First-principles data

HfO2 (Pca21), at 10 GPa by GGA-PBEsol => average electron effective mass 1.57 m0
Si5C3 (P-43m) by PBE+D3 => average volume per atom 12.6 Å³/atom
CdLaYO4 (I4mm) by revPBE => average electron effective mass 0.70 m0
SnBiGaSe4, two-dimensional crystal, lattice fixed to that of SnBiSbSe4 by HSE03 => theoretical VBM–CBM gap 0.40 eV
TiO2 (Pnma), +3% equibiaxial strain in (001) by GGA-PBE => hole conductivity effective mass (directional harmonic mean) 1.964 m0, E_strain 4.509 meV atom⁻¹, average in-plane stress (tensile positive) 1.929 GPa; vs experiment: unstrained TiO2 (anatase, I41/amd): hole mass = 0.8 m_e (298 K)
double perovskite Ba2FeMoO6 (Fm-3m), -0.75% uniaxial strain along [111] by PET-OMat-S (machine-learned potential) => E_strain 0.408 meV atom⁻¹, uniaxial stress (tension positive) -1.241 GPa
Cd2OTe (P3m1), under 2 GPa by PBEsol+D3(BJ) => near-Fermi-level density of states (DOS, window half-width ≈ 0.2 eV) 0.255 states/eV per atom
LaO (Fm-3m), on the lattice of CeO by GGA-PBEsol (remark: doubtful) => near-Fermi-level density of states (DOS, window half-width ≈ 0.2 eV) 0.426 states/eV per atom
La2Co2O3Se2 (I4/mmm), FM state by r²SCAN => net magnetization 0.67 μ_B/atom
Sr2ZnWO6 (P2_1/c), +0.75% strain applied along the [010] axis by GGA-PBEsol => lattice constant a 5.605 Å, b lattice parameter 5.649 Å, c-axis lattice parameter 9.671 Å, D_calc 6.923 g cm⁻³, average nearest-neighbour interatomic distance 2.058 Å, minimum first-shell distance around W 1.924 Å; vs experiment: Sr2ZnWO6 (P21/c): a = 5.632 Å (powder XRD, on the paper's own axes)
InBAsP (Pmn2_1) by r2SCAN+D3(BJ) => average electron effective mass 0.35 m0
NaAg2NiF6 (P1) by PBE+U => average volume per atom 14.3 Å³/atom